[PBEsol] A-type Y2O3 (P-3m1): lattice parameter along the a axis = 3.637 Å, cell length c = 5.783 Å, D_calc = 5.660 g/cm3, nearest-neighbor distance averaged over all atoms = 2.257 Å, d_min(Y–any atom) = 2.185 Å; vs lab value: Y2O3 (Ia-3): density = 5.01 g/cm³ (theoretical density)
[PBEsol] Zr3NbC4 (R-3m), -1% biaxial strain in the (0001) plane: lattice parameter along the a axis = 3.227 Å, cell length c = 32.17 Å, D_calc = 7.118 g/cm3, nearest-neighbor distance averaged over all atoms = 2.282 Å, shortest Nb nearest-neighbour distance = 2.244 Å, longest Nb bond length in the first coordination shell = 2.244 Å
[r2SCAN] tetragonal BiMnNa (P4/nmm, No. 129), -1.5% biaxial strain in the (110) plane: lattice parameter along the a axis = 4.531 Å, cell length c = 7.517 Å, D_calc = 6.176 g/cm3, nearest-neighbor distance averaged over all atoms = 2.978 Å, out-of-plane strain normal to (110) = 1.184 %; vs lab value: unstrained BiMnNa (P4/nmm): a = 4.527, c = 7.672 Å (powder, 16 K, neutron diffraction)
[PBE+D3(BJ)] SnMo2WTe8, 2D sheet, +0.75% uniaxial strain in its plane, at right angles to a shortest lattice vector: lattice parameter along the a axis = 3.491 Å, cell length b = 6.313 Å, nearest-neighbor distance averaged over all atoms = 2.774 Å, thickness between the outermost atoms = 11.24 Å, shortest Sn nearest-neighbour distance = 2.889 Å, longest Sn bond length in the first coordination shell = 3.491 Å
[PBE] SnSiC2 (P63mc), -0.5% uniaxial strain along [0001]: lattice parameter along the a axis = 3.344 Å, cell length c = 10.99 Å, D_calc = 5.330 g/cm3, nearest-neighbor distance averaged over all atoms = 1.963 Å, shortest C nearest-neighbour distance = 1.863 Å, longest C bond length in the first coordination shell = 2.208 Å
[PBE] rhombohedral ZrLi2TeO6 (R3, No. 146), -1.6% biaxial strain in the (0001) plane: lattice parameter along the a axis = 5.140 Å, cell length c = 14.19 Å, D_calc = 5.045 g/cm3, nearest-neighbor distance averaged over all atoms = 1.960 Å, shortest Li nearest-neighbour distance = 1.971 Å, longest Li bond length in the first coordination shell = 1.983 Å; vs lab value: unstrained ZrLi2TeO6 (R3): a = 5.172, c = 13.847 Å (powder XRD)
[PBE+U] rhombohedral Sn15Gd4Li (R-3m, No. 166): lattice parameter along the a axis = 6.662 Å, cell length c = 41.38 Å
[LDA] rhombohedral Ni2Y2SiTe (R3m, No. 160), -3% biaxial strain in the (0001) plane: lattice parameter along the a axis = 4.158 Å, cell length c = 22.13 Å, D_calc = 6.777 g/cm3, nearest-neighbor distance averaged over all atoms = 2.520 Å, shortest Y nearest-neighbour distance = 2.436 Å, longest Y bond length in the first coordination shell = 3.135 Å
[PBE] monoclinic ordered Zr0.5Ti0.5N (C2/m, No. 12): lattice parameter along the a axis = 13.71 Å, cell length b = 3.135 Å, cell length c = 6.267 Å, D_calc = 6.353 g/cm3, nearest-neighbor distance averaged over all atoms = 2.173 Å, lattice angle β of the conventional cell = 103.3 °
[PBE] Li4Nd6Mn12Pd (Im-3m): lattice parameter along the a axis = 9.682 Å
[r2SCAN] monoclinic ordered In0.25Ga0.25Al0.5As0.5Sb0.5 (Pm, No. 6), +1.2% biaxial strain in the (001) plane: lattice parameter along the a axis = 7.465 Å, cell length b = 4.309 Å, cell length c = 7.376 Å, D_calc = 4.693 g/cm3, nearest-neighbor distance averaged over all atoms = 2.572 Å, shortest Al nearest-neighbour distance = 2.492 Å
[PBEsol] orthorhombic Ti2CN (Pmmn, No. 59): lattice parameter along the a axis = 3.004 Å, cell length b = 4.245 Å, cell length c = 6.022 Å, D_calc = 5.266 g/cm3, nearest-neighbor distance averaged over all atoms = 2.113 Å, shortest N nearest-neighbour distance = 2.123 Å